Calculated properties

* α-PbO (P4/nmm), -3% uniaxial strain along [001]: r2SCAN+rVV10 (remark: doubtful: the pseudopotential, basis or grid may have caused an error) lattice constant c 4.839 Å [observed: unstrained PbO (tetragonal, P4/nmm): a = 3.976, c = 5.025 Å]
* ZrCuSi (P6̄m2): r²SCAN (remark: doubtful: two programs disagree under PBEsol) lattice constant c 3.626 Å
* iron(IV) fluoride (Cmmm), +0.75% uniaxial deformation along [100]: r2SCAN+rVV10 (remark: not the ground state) lattice constant c 3.002 Å, density 3.632 g/cm³, mean distance to the nearest neighbour 1.795 Å, shortest distance from F to its first shell of neighbours 1.703 Å, longest distance from F to its first shell of neighbours 1.933 Å
* NaDyS₂ (R3̄m), (112̄0) in-plane biaxial strain of -2%: PBEsol lattice constant c 19.33 Å, density 4.853 g/cm³, mean distance to the nearest neighbour 2.716 Å, shortest distance from Dy to its first shell of neighbours 2.683 Å, longest distance from Dy to its first shell of neighbours 2.712 Å, strain normal to the (11-20) plane 1.080 % [observed: unstrained NaDyS2 (R-3m): a = 3.979, c = 19.898 Å (powder, diffraction)]
* Ga5PAsSb3 (Imm2), at 1 GPa: HSE06 (remark: doubtful: two programs disagree under PBEsol) lattice constant c 29.33 Å
* rutile tin(IV) oxide, (100) in-plane biaxial strain of -1.2%: HSE06 lattice constant c 3.150 Å, density 7.004 g/cm³, mean distance to the nearest neighbour 2.048 Å, shortest distance from Sn to its first shell of neighbours 2.048 Å, longest distance from Sn to its first shell of neighbours 2.059 Å, strain normal to the (100) plane 1.531 % [observed: unstrained SnO2 (cassiterite, P42/mnm): density 7 g/cm³ (synthetic); unstrained SnO2 (tetragonal, P42/mnm): a = 4.737, c = 3.185 Å]
* magnesium carbodiimide (R3̄m), -2.4% uniaxial deformation along [112̄0]: HSE06 lattice constant c 14.14 Å, density 2.490 g/cm³, mean distance to the nearest neighbour 1.460 Å, shortest distance from N to its first shell of neighbours 1.221 Å, longest distance from N to its first shell of neighbours 1.221 Å, mean transverse strain 0.479 % [observed: unstrained MgCN2 (R-3m): a = 3.273, c = 14.128 Å (powder X-ray diffraction)]
* Ba₂MgS₂Br₂ (I4/mmm), (100) in-plane biaxial strain of -1%: r²SCAN lattice constant c 16.54 Å, density 4.272 g/cm³, mean distance to the nearest neighbour 2.811 Å, shortest distance from Mg to its first shell of neighbours 2.458 Å, longest distance from Mg to its first shell of neighbours 2.499 Å, strain normal to the (100) plane 0.625 %
* RbReCl₆ (R3̄), (101̄0) in-plane biaxial strain of -1%: r²SCAN lattice constant c 8.502 Å, density 3.751 g/cm³, mean distance to the nearest neighbour 2.461 Å, shortest distance from Rb to its first shell of neighbours 3.462 Å, longest distance from Rb to its first shell of neighbours 3.690 Å, strain normal to the (10-10) plane 0.989 %
* Lu₃ScB₈ (P6/mmm), (112̄0) in-plane biaxial strain of +2%: r²SCAN lattice constant c 3.724 Å, density 8.078 g/cm³, mean distance to the nearest neighbour 2.103 Å, shortest distance from B to its first shell of neighbours 1.829 Å, longest distance from B to its first shell of neighbours 1.928 Å, strain normal to the (11-20) plane -0.450 %
* trigonal elemental selenium (P3₁21): r2SCAN+D3(BJ) (remark: doubtful: two programs disagree under rev-vdW-DF2) lattice constant c 5.022 Å, mean distance to the nearest neighbour 2.384 Å, shortest distance from Se to its first shell of neighbours 2.384 Å, longest distance from Se to its first shell of neighbours 2.384 Å [observed: a = 4.36, c = 4.95 Å (gray (hexagonal))]
* hexagonal cadmium(II) selenide, (101̄0) in-plane biaxial strain of -1%: HSE06 lattice constant c 7.017 Å, density 5.531 g/cm³, mean distance to the nearest neighbour 2.651 Å, shortest distance from Cd to its first shell of neighbours 2.651 Å, longest distance from Cd to its first shell of neighbours 2.656 Å, strain normal to the (10-10) plane 1.058 % [observed: unstrained CdSe (P63mc): density 5.74 g/cm³ (300 K); unstrained CdSe (hexagonal, point group 6mm, P63mc): c = 7.011 Å (single crystal)]
* Ge₃S₂Se₄ (P3̄m1): r2SCAN+rVV10 (remark: doubtful) lattice constant c 18.23 Å
* Cs₄TlCl₅ (I4), +2.4% uniaxial deformation along [100]: r²SCAN lattice constant c 6.942 Å, density 3.656 g/cm³, mean distance to the nearest neighbour 3.302 Å, shortest distance from Tl to its first shell of neighbours 2.986 Å, longest distance from Tl to its first shell of neighbours 3.331 Å, mean transverse strain -0.668 %
* KTlI₂ (R3m), +4.5% uniaxial deformation along [112̄0]: r²SCAN lattice constant c 25.80 Å, density 4.571 g/cm³, mean distance to the nearest neighbour 3.538 Å, shortest distance from Tl to its first shell of neighbours 3.523 Å, longest distance from Tl to its first shell of neighbours 3.560 Å, mean transverse strain -1.617 %
* chalcopyrite CuAlSe2 (I-42d), -2% biaxial strain in the (100) plane: r²SCAN lattice constant c 10.82 Å, density 4.854 g/cm³, mean distance to the nearest neighbour 2.396 Å, shortest distance from Cu to its first shell of neighbours 2.408 Å, longest distance from Cu to its first shell of neighbours 2.408 Å, strain normal to the (100) plane 2.384 % [observed: unstrained CuAlSe2 (chalcopyrite, I-42d): a = 5.602, c = 10.95 Å, density 4.7 g/cm³]
* aluminium monoxycarbide (I4̄2d), -2% uniaxial deformation along [100]: r²SCAN lattice constant c 9.208 Å, density 3.068 g/cm³, mean distance to the nearest neighbour 1.918 Å, shortest distance from Al to its first shell of neighbours 1.905 Å, longest distance from Al to its first shell of neighbours 1.966 Å, mean transverse strain 0.794 % [observed: unstrained Al2CO (wurtzite type, P63mc): density 3.09 g/cm³ (X-ray density, x-ray diffraction)]
* NaLuPo2 (R-3m), +2.4% uniaxial strain along [11-20]: r²SCAN lattice constant c 22.93 Å, density 7.643 g/cm³, mean distance to the nearest neighbour 3.163 Å, shortest distance from Lu to its first shell of neighbours 3.118 Å, longest distance from Lu to its first shell of neighbours 3.146 Å, mean transverse strain -0.596 %
* Z phase (TaCrN), (100) in-plane biaxial strain of -0.5%: r²SCAN lattice constant c 7.339 Å, density 12.48 g/cm³, mean distance to the nearest neighbour 2.095 Å, shortest distance from N to its first shell of neighbours 2.070 Å, longest distance from N to its first shell of neighbours 2.300 Å, strain normal to the (100) plane 0.347 %
* PbSn (R3̄m), -2% uniaxial deformation along [11̄00]: r²SCAN lattice constant c 47.02 Å, density 7.043 g/cm³, mean distance to the nearest neighbour 2.897 Å, shortest distance from Sn to its first shell of neighbours 2.841 Å, longest distance from Sn to its first shell of neighbours 2.928 Å, mean transverse strain 0.618 %
* CdGa₂Se₂ (R3̄m): PBEsol (remark: doubtful) lattice constant c 32.62 Å
* ordered CGe₀.₄Si₀.₆ (Imm2): r²SCAN (remark: doubtful) lattice constant c 30.41 Å
* Ni₂CuSn (I4/mmm): r²SCAN (remark: doubtful: two programs disagree under PBEsol) lattice constant c 6.868 Å
* AsNS₂F₆ (C2/m), P = 1.5 GPa: r2SCAN+D3(BJ) (remark: doubtful) lattice constant c 5.121 Å, change in volume -6.749 % [observed: AsNS2F6 (C2/m): a = 9.554, b = 6.597, c = 5.302 Å (single crystal, 293 K, single-crystal X-ray diffraction, on the paper's own axes)]
* TiWVC₃ (P3m1), (101̄0) in-plane biaxial strain of -0.5%: r²SCAN lattice constant c 7.389 Å, density 9.070 g/cm³, mean distance to the nearest neighbour 2.122 Å, shortest distance from W to its first shell of neighbours 2.152 Å, longest distance from W to its first shell of neighbours 2.163 Å, strain normal to the (10-10) plane 0.302 %
* CaGe₂Zn₂ (I4/mmm): r²SCAN (remark: doubtful: two programs disagree under PBEsol) lattice constant c 10.60 Å [observed: a = 4.21, c = 10.85 Å (diffraction)]
* Rb₂Pb₂S₃ (C2/m): r²SCAN (remark: doubtful: two programs disagree under PBEsol) lattice constant c 7.734 Å
* Li2ZrO3 (C2/c): r²SCAN (remark: doubtful) lattice constant c 6.049 Å [observed: a = 5.422, b = 9.022, c = 5.419 Å (neutron powder diffraction, on the paper's own axes)]
* CaB₂SiO₆ (R3̄), (112̄0) in-plane biaxial strain of -1%: r²SCAN lattice constant c 15.16 Å, density 3.324 g/cm³, mean distance to the nearest neighbour 1.510 Å, shortest distance from Si to its first shell of neighbours 1.771 Å, longest distance from Si to its first shell of neighbours 1.792 Å, strain normal to the (11-20) plane 0.522 %
* AgSnF₆ (P1̄), (001) in-plane biaxial strain of +3%: r²SCAN lattice constant c 5.627 Å, density 4.653 g/cm³, mean distance to the nearest neighbour 1.991 Å, shortest distance from Sn to its first shell of neighbours 1.934 Å, longest distance from Sn to its first shell of neighbours 2.002 Å, strain normal to the (001) plane -2.180 % [observed: AgSnF6 (P-1): a = 5.204, b = 5.253, c = 5.632 Å (powder, on the paper's own axes)]
* SrMg₂Sb₂ (I4/mmm): HSE06 (remark: doubtful: two programs disagree under PBEsol) lattice constant c 14.57 Å
* Mn2CoZn (P4mm), +1.5% biaxial strain in the (100) plane: r²SCAN lattice constant c 6.109 Å, density 7.117 g/cm³, mean distance to the nearest neighbour 2.537 Å, shortest distance from Co to its first shell of neighbours 2.467 Å, longest distance from Co to its first shell of neighbours 3.072 Å, strain normal to the (100) plane -1.489 %